First-principles data

EAM (force field) gives ordered NiZr0.5Ti0.5 [No. 12] (pressurized to 7.5 GPa) (remark: doubtful: it relaxed to a cell whose proportions differ from the given one's by over 8%) a mean atomic volume of 14 Å³/atom.

r2SCAN gives AlAs3In5Sb3 [No. 156] a mean atomic volume of 31 Å³/atom.

PET-OMat-S (machine-learned potential) predicts that Pt3Si [C2/m] (-3% biaxial strain in the (100) plane) has a mean atomic volume of 15 Å³/atom.

SevenNet-l3i5 (machine-learned potential) predicts that Hf4MnRu7Ta4 [No. 215] has a mean atomic volume of 16 Å³/atom.

PBEsol predicts that BaCuN [No. 15] has a mean atomic volume of 20 Å³/atom. In experiments on it, the volume is 20.67 Å³/atom (diffraction).

r2SCAN predicts that SrS [Pm-3m] (at 4.5 GPa) has a mean atomic volume of 23 Å³/atom. As measured, SrS (Fm-3m) at ambient pressure has a volume of 27.27 Å³/atom (diffraction).

PBEsol predicts that scandium orthoniobate [No. 65] (-0.8% strain applied along the [100] axis) has a mean atomic volume of 12 Å³/atom.

r2SCAN predicts that AgCaMgSr [No. 8] has a mean atomic volume of 32 Å³/atom.

r²SCAN+D3(BJ) gives Cl6OSTi [No. 2] a mean atomic volume of 24 Å³/atom.

r2SCAN predicts that B2CaS6Y [No. 148] (pressurized to 0.5 GPa) has a mean atomic volume of 23 Å³/atom.

PBEsol predicts that V3W6Mo2 [C2/m] has a mean atomic volume of 15 Å³/atom.

PBEsol predicts that MgMn7S4Se4 [P3m1] (remark: not the ground state) has a mean atomic volume of 23 Å³/atom.

r²SCAN+SOC predicts that Hf4B2GeZn [P-6m2] has a mean atomic volume of 17 Å³/atom.

r²SCAN+SOC gives In3P2Sb [No. 139] (pressurized to 1 GPa) a mean atomic volume of 23 Å³/atom.

MACE-MPA-0 (machine-learned potential) gives CaGe2O7Ti [No. 5] a mean atomic volume of 13 Å³/atom.

rev-vdW-DF2 predicts that SSeV [No. 166] has a mean atomic volume of 18 Å³/atom.

HSE06 gives Se4Ti5 [No. 87] (pressurized to 7.5 GPa) a mean atomic volume of 17 Å³/atom.

r2SCAN gives PbZn2O3 [Immm] (at 10 GPa) a mean atomic volume of 12 Å³/atom.

rev-vdW-DF2 gives N [P42/mnm] a mean atomic volume of 20 Å³/atom.

CHGNet 0.3.0 (machine-learned potential) gives copper(II) aluminate spinel (+0.5% strain applied along the [001] axis) a mean atomic volume of 10 Å³/atom. Measurements on unstrained CuAl2O4 (Fd-3m) find a volume of 9.33 Å³/atom (diffraction).

r2SCAN predicts that Ga7N2P5 [No. 119] has a mean atomic volume of 17 Å³/atom.

r2SCAN predicts that CuIn3Lu4 [No. 123] has a mean atomic volume of 23 Å³/atom.

HSE06 gives Ca2O6RuZn [No. 87] a mean atomic volume of 11 Å³/atom.

SOGGA gives Al2LaLi3 [No. 191] a mean atomic volume of 20 Å³/atom.